DFT results

Q: What does r²SCAN give for LiCa₂NSe (P4/mmm)?
A: The calculated least direct gap is 1.20 eV.

Task: estimate the HSE06 result for CsRb₂AcF₆ (C2/m).
Answer: calculated least direct gap 7.17 eV, calculated band gap with spin-orbit coupling 6.92 eV and calculated least direct gap with spin-orbit coupling 6.92 eV

Q: What does r²SCAN give for Li₄SnSb₂ (R3̄m)?
A: The calculated least direct gap is 0.98 eV and the calculated band gap with spin-orbit coupling is 0.57 eV.

Q: What does HSE06 give for Y₂O₃ (R3̄c)?
A: The calculated least direct gap is 6.16 eV and the calculated band gap with spin-orbit coupling is 6.04 eV.
As measured, Y2O3 (bixbyite, Ia-3) has a band gap of 5.5 eV. As measured, Y2O3 (cubic, Ia-3) has a band gap of 5.6 eV.

Task: estimate the HSE06 result for K₅NaO₂Se (P4/mmm).
Answer: calculated least direct gap 1.99 eV and calculated band gap with spin-orbit coupling 1.97 eV

Task: estimate the HSE06 result for NaPmIn₂I₆ (R3) (remark: 4f levels left out).
Answer: calculated least direct gap 3.34 eV, calculated band gap with spin-orbit coupling 3.17 eV and calculated least direct gap with spin-orbit coupling 3.26 eV

Task: estimate the HSE06 result for K2PoCl8 (C2/m).
Answer: calculated least direct gap 4.11 eV, calculated band gap with spin-orbit coupling 3.18 eV and calculated least direct gap with spin-orbit coupling 3.21 eV

Task: estimate the HSE06 result for galena (PbS).
Answer: calculated least direct gap 0.80 eV, calculated band gap with spin-orbit coupling 0.30 eV and calculated least direct gap with spin-orbit coupling 0.30 eV
Measurements on it find a smallest direct gap of 0.41 eV (rocksalt, 300 K, direct) and a band gap of 0.4 eV (bulk).

Task: estimate the HSE06 result for Li₅La₅Si₄N₁₂ (P4̄b2).
Answer: calculated least direct gap 3.58 eV and calculated band gap with spin-orbit coupling 3.54 eV

Task: estimate the HSE06 result for DyCuW₂O₈ (P1̄) (remark: 4f levels left out).
Answer: calculated least direct gap 2.57 eV, calculated band gap with spin-orbit coupling 2.33 eV and calculated least direct gap with spin-orbit coupling 2.52 eV

Q: What does HSE06 give for NaHg₂GaCl₄ (P1)?
A: The calculated least direct gap is 3.15 eV, the calculated band gap with spin-orbit coupling is 2.74 eV and the calculated least direct gap with spin-orbit coupling is 3.04 eV.

Task: estimate the HSE06 result for augelite (Al₂(PO₄)(OH)₃).
Answer: calculated least direct gap 7.40 eV and calculated band gap with spin-orbit coupling 7.40 eV

Q: What does r2SCAN+rVV10 give for MnSb₂N₄H₈S₄ (C2/c)?
A: The calculated least direct gap is 1.08 eV and the calculated band gap with spin-orbit coupling is 1.00 eV.

Q: What does HSE06 give for Hg₃Se₂F₂ (I2₁3)?
A: The calculated least direct gap is 2.74 eV, the calculated band gap with spin-orbit coupling is 2.65 eV and the calculated least direct gap with spin-orbit coupling is 2.75 eV.

Q: What does HSE06 give for Rb₂KPuBr₆ (P2₁/c)?
A: The calculated least direct gap is 3.59 eV.

Q: What does r2SCAN+rVV10 give for Cs₂TlI₃ (Immm)?
A: The calculated least direct gap is 3.70 eV and the calculated band gap with spin-orbit coupling is 3.18 eV.